DFT results

formula & space group & case & method & remark & result & experiment \\
\hline
Cs2CaZn2S4 & C2/m & +2% uniaxial strain along [010] & HSE06 & - & lattice constant a 15.53 Å; lattice constant b 4.143 Å; lattice constant c 8.058 Å; density 3.815 g/cm³; mean distance to the nearest neighbour 2.655 Å; shortest distance from Zn to its first shell of neighbours 2.284 Å & - \\
BaTi2O5 & C2/m & at 12 GPa & r2SCAN & - & lattice constant a 16.62 Å; lattice constant b 3.847 Å; lattice constant c 9.123 Å; density 5.493 g/cm³; mean distance to the nearest neighbour 1.949 Å; shortest distance from O to its first shell of neighbours 1.721 Å & BaTi2O5 (monoclinic, C2) at ambient pressure: density = 5.2 g/cm³ (single crystal) \\
CaCuBi & P63/mmc & - & PBEsol & - & lattice constant a 4.530 Å; lattice constant c 8.101 Å; density 7.211 g/cm³; mean distance to the nearest neighbour 2.846 Å; shortest distance from Bi to another atom 2.615 Å & a = 4.54, c = 8.1 Å (single crystal, single-crystal X-ray photographs) \\
orthorhombic Ag$_{2}$LiCl$_{3}$ & Fmmm & - & r2SCAN & - & lattice constant a 5.459 Å; lattice constant b 5.463 Å; lattice constant c 16.28 Å; density 4.501 g/cm³; mean distance to the nearest neighbour 2.668 Å & - \\
RuB & P-6m2 & -0.8% uniaxial strain along [11-20] & r2SCAN & - & lattice constant a 2.859 Å; lattice constant c 2.850 Å; density 9.257 g/cm³; mean distance to the nearest neighbour 2.176 Å; shortest distance from B to its first shell of neighbours 2.176 Å; longest distance from B to its first shell of neighbours 2.181 Å & unstrained RuB (WC type, P-6m2): a = 2.852, c = 2.855 Å \\
monoclinic K$_{4}$RbCsBr$_{6}$ & C2/m & - & HSE06 & - & lattice constant a 25.17 Å; lattice constant b 4.825 Å; lattice constant c 8.366 Å; density 2.960 g/cm³; mean distance to the nearest neighbour 3.373 Å; β of the conventional cell 109.4 ° & - \\
hexagonal Co$_{3}$Ta & P6$_{3}$/mmc & - & r2SCAN & - & lattice constant a 5.114 Å; lattice constant c 4.115 Å; density 12.74 g/cm³; mean distance to the nearest neighbour 2.456 Å & Co3Ta (α, Cu3Au type, Pm-3m): density = 12.25 g/cm³ (X-ray density, metastable phase, X-ray diffraction) \\
Pb6STe5 & C2/m & - & PBEsol & - & lattice constant a 23.27 Å; lattice constant b 4.484 Å; lattice constant c 7.762 Å; density 8.323 g/cm³; mean distance to the nearest neighbour 3.118 Å; β of the conventional cell 109.5 ° & - \\
ScGe2BiTe5 & P3m1 & - & r2SCAN+rVV10 & - & lattice constant a 4.232 Å; lattice constant c 17.21 Å; density 6.453 g/cm³; mean distance to the nearest neighbour 2.943 Å & - \\
Ag12CuIn3 & P4/mmm & - & r2SCAN & - & lattice constant a 4.151 Å; lattice constant c 16.49 Å; density 9.951 g/cm³; mean distance to the nearest neighbour 2.886 Å; shortest distance from Cu to its first shell of neighbours 2.803 Å; longest distance from Cu to its first shell of neighbours 2.935 Å & - \\
monoclinic Sn$_{2}$Sb$_{3}$O$_{10}$ & C2/m & - & r2SCAN & doubtful & lattice constant a 5.457 Å; lattice constant b 14.50 Å & - \\
monoclinic Ni$_{2}$Pt$_{3}$Fe$_{2}$ & C2/m & - & PBEsol & - & lattice constant a 8.729 Å; lattice constant b 2.678 Å; lattice constant c 7.729 Å; density 15.03 g/cm³; mean distance to the nearest neighbour 2.567 Å; β of the conventional cell 94.99 ° & - \\
chalcopyrite cadmium germanium diphosphide & I$\bar{4}$2d & +2.4% biaxial strain parallel to (110) & HSE06 & - & lattice constant a 5.791 Å; lattice constant c 11.10 Å; density 4.413 g/cm³; mean distance to the nearest neighbour 2.407 Å; shortest distance from Ge to its first shell of neighbours 2.350 Å; longest distance from Ge to its first shell of neighbours 2.370 Å & unstrained CdGeP2 (I-42d): a = 5.741, c = 10.775 Å; unstrained CdGeP2 (chalcopyrite, I-42d): density = 4.48 g/cm³ \\
monoclinic Ag$_{4}$Pt$_{4}$ScY$_{3}$ & Cm & +1.2% [100] uniaxial strain & r2SCAN & - & lattice constant a 9.155 Å; lattice constant b 11.08 Å; lattice constant c 5.227 Å; density 10.62 g/cm³; mean distance to the nearest neighbour 2.803 Å; shortest distance from Y to its first shell of neighbours 2.852 Å & - \\
tetragonal PbU & P4/mmm & - & PBEsol & - & lattice constant a 3.192 Å; lattice constant c 4.937 Å; density 14.69 g/cm³; mean distance to the nearest neighbour 3.192 Å & PbU (body-centered tetragonal): density = 13.7 g/cm³ (calculated from the unit cell, neutron diffraction) \\
triclinic C$_{7}$H$_{10}$N$_{2}$O$_{2}$ & P$\bar{1}$ & at 4 GPa & r2SCAN+D3(BJ) & - & lattice constant a 5.704 Å; lattice constant b 5.802 Å; lattice constant c 10.09 Å; density 1.747 g/cm³; mean distance to the nearest neighbour 1.119 Å; shortest distance from C to its first shell of neighbours 1.077 Å & - \\
monoclinic samarium disulfide & P2$_{1}$/c & - & rVV10 & - & lattice constant a 8.275 Å; lattice constant b 4.019 Å; lattice constant c 7.938 Å; density 5.396 g/cm³; mean distance to the nearest neighbour 2.610 Å; β of the conventional cell 90.17 ° & SmS2 (cubic): density = 5.66 g/cm³ \\
trigonal Zr$_{3}$Se$_{2}$Te$_{4}$ & P$\bar{3}$m1 & - & r2SCAN+D3(BJ) & - & lattice constant a 3.908 Å; lattice constant c 19.72 Å; density 6.000 g/cm³; mean distance to the nearest neighbour 2.831 Å; shortest distance from Se to its first shell of neighbours 2.717 Å; longest distance from Se to its first shell of neighbours 2.717 Å & - \\
monoclinic HgAg$_{2}$SiSe$_{2}$Te$_{2}$ & Pm & -3.6% [001] uniaxial strain & r2SCAN & - & lattice constant a 7.393 Å; lattice constant b 8.800 Å; lattice constant c 7.272 Å; density 6.309 g/cm³; mean distance to the nearest neighbour 2.491 Å; shortest distance from Si to its first shell of neighbours 2.280 Å & - \\
hexagonal CoGd$_{6}$Te$_{2}$ & P$\bar{6}$2m & -1% [0001] uniaxial strain & PBEsol & - & lattice constant a 8.343 Å; lattice constant c 3.832 Å; density 9.040 g/cm³; mean distance to the nearest neighbour 2.985 Å; shortest distance from Co to its first shell of neighbours 2.745 Å; longest distance from Co to its first shell of neighbours 2.745 Å & - \\
tetragonal Al$_{2}$PdIr$_{2}$FeTi$_{2}$ & P$\bar{4}$m2 & - & PBEsol & - & lattice constant a 4.154 Å; lattice constant c 6.355 Å; density 10.54 g/cm³; mean distance to the nearest neighbour 2.588 Å & - \\
monoclinic Au$_{9}$NiAg$_{2}$ & C2/m & - & PBEsol & doubtful: the k-mesh, or the interpolation on it, may be too coarse & lattice constant a 13.97 Å; lattice constant b 5.675 Å & - \\
Nb2Pd3Pt3 & Pmmm & - & r2SCAN & - & lattice constant a 3.920 Å; lattice constant b 3.926 Å; lattice constant c 8.030 Å; density 14.65 g/cm³; mean distance to the nearest neighbour 2.774 Å & - \\
MgIn2S4 & P63mc & -0.5% uniaxial strain along [1-100] & r2SCAN+D3(BJ) & - & lattice constant a 3.957 Å; lattice constant c 23.96 Å; density 3.894 g/cm³; mean distance to the nearest neighbour 2.471 Å; shortest distance from Mg to its first shell of neighbours 2.363 Å; longest distance from Mg to its first shell of neighbours 2.605 Å & unstrained MgIn2S4 (spinel, Fd-3m): density = 4.132 g/cm³ (X-ray density) \\